At the HSE level, the (010) surface of Y2ScGaN4 (space group C2/m) (8.1 Å film) shows a theoretical smallest valence-to-conduction band gap at the same k-point of 1.956 eV. Measurements on undoped Br6 K2 Te1 (P21/c) find an optical gap of 2.17 eV (optical). At the DSH level, the point defect I_{Br} (site 2 of 3) in Br6 K2 Te1 (space group P21/c) (site fraction 1/24) shows a theoretical width of the largest electronic gap close to EF of 4.176 eV and a theoretical HOMO-LUMO gap of 4.176 eV. At the HSE level, a (11-20)-oriented surface of Br2 Cs1 I1 (space group R-3m) (film thickness 12.8 Å) shows a surface formation energy of 0.05 J/m^2. At the LAK level, a neutral Fe-on-Zr antisite in Zr3FeAl3Si2 (space group P31m) (27-atom cell) (remark: doubtful: the cells may be in different spin or electronic states, so their differences needn't come from the stated change) shows an electronic DOS in a window of about ±0.4 eV centered on the Fermi energy of 0.443 states/eV per atom, a spin polarization ratio near the Fermi energy of 1.40 % and a cell spin magnetic moment of 6.436 μB. At the HSE level, a (010)-oriented surface of Au5 Co1 In4 (space group Cm) (film thickness 6.6 Å) shows a theoretical electronic band gap of 0.00 eV. According to GW (G₀W₀@r2SCAN), the point defect O_{i} (q = 0) in Cl6 Na1 Ti2 (space group P-31m) (27-atom supercell) has a theoretical width of the largest electronic gap close to EF of 2.361 eV and a theoretical HOMO-LUMO gap of 1.577 eV. According to r²SCAN, Ag1 Ba1 Mg1 (space group P4/nmm) has a theoretical electronic band gap of 0.00 eV. According to r²SCAN, the point defect Si_{Ge} (q = 0) (site 5 of 5) in ordered Ge0.625Si0.375 (space group Pm) (germanium-rich, 32 atoms/cell) has a formation enthalpy of -0.08 eV.